First-principles data

hybrid DFT (HSE06) gives Lu<sub>2</sub>ZrIn (P4/mmm, no. 123) a formation energy of -0.25 eV per atom.
r²SCAN+D4 predicts that In<sub>5</sub>As<sub>3</sub>S<sub>3</sub> (Pmm2, no. 25) has a volume of 28.2 Å³ per atom.
rMS-RPBEl predicts that Ti<sub>2</sub>ZnAl (P4/mmm, no. 123) has a formation energy of -0.32 eV per atom.
DFT (LDA) gives ZrS<sub>3</sub> (P2<sub>1</sub>/m, no. 11) (-1% axial strain in the [100] direction) a lowest optical phonon at the zone centre (negative if imaginary) of 72.34 cm⁻¹.
MACE-MPA-0 (machine-learned potential) gives MoNi<sub>6</sub>Zn (P4/mmm, no. 123) a shear modulus (Hill average) of 94.32 GPa, a Young's modulus (Hill average) of 243.2 GPa, an elastic constant C11 of 278.4 GPa, an elastic constant C12 of 152.4 GPa, an elastic constant C13 of 145.7 GPa and an elastic constant C33 of 287.9 GPa.
DFT (r2SCAN) gives CdCo<sub>2</sub>P<sub>2</sub> (I4/mmm, no. 139) (+0.75% (100) biaxial strain) a lattice constant c of 8.895 Å, a density of 7.295 g/cm³, a mean distance to the nearest neighbour of 2.362 Å, a shortest distance from P to its first shell of neighbours of 2.220 Å, a longest distance from P to its first shell of neighbours of 2.240 Å and a strain normal to the (100) plane of -0.718 %.
EAM (force field) predicts that CoNiAg (I4mm, no. 107) has a bulk modulus of 133 GPa.
As measured, NaBF4 (Cmcm) has a volume of 12.11 Å³/atom (diffraction). r²SCAN-L gives ferruccite (NaBF4) (Cmcm) a volume of 11.4 Å³ per atom.
DFT (r2SCAN) gives BaSi<sub>6</sub>N<sub>8</sub>O (Imm2, no. 44) (under 9 GPa) a calculated band gap of 4.89 eV.
HISS+SOC predicts that ZrAl<sub>2</sub>Si (I4/mmm, no. 139) (remark: without LO-TO splitting) has a highest zone-center phonon of 349 cm⁻¹.
DFT (r2SCAN) gives Sc<sub>2</sub>ZnSiO<sub>6</sub> (R3, no. 146) a volume of 10.7 Å³ per atom.
BEEF-vdW predicts that La<sub>2</sub>AlTe (Cmcm, no. 63) has a calculated band gap of 0.00 eV.
DFT-PBEsol gives TaZn<sub>6</sub>Al (P4/mmm, no. 123) a density of states within about 0.2 eV of the Fermi level of 0.371 states/eV per atom, a shear modulus (Hill average) of 58.27 GPa, a Young's modulus (Hill average) of 149.1 GPa, an elastic constant C11 of 174.5 GPa, an elastic constant C12 of 92.81 GPa and an elastic constant C13 of 81.14 GPa.
MS0 gives Sc<sub>4</sub>As<sub>3</sub>Se (Cmmm, no. 65) (remark: doubtful: it includes the strain energy of another functional's geometry) a formation energy of -1.57 eV per atom.
PET-OMAD-S (machine-learned potential) gives CaF2-type PtAl<sub>2</sub> a lowest optical phonon at the zone centre (negative if imaginary) of 239.7 cm⁻¹.
DFT-PBEsol predicts that Ti5Te (Cmmm) (at 12 GPa) has a lattice constant a of 4.251 Å, a lattice constant b of 12.43 Å, a lattice constant c of 3.551 Å, a density of 6.493 g/cm³, a mean distance to the nearest neighbour of 2.687 Å and a shortest distance from Ti to its first shell of neighbours of 2.660 Å.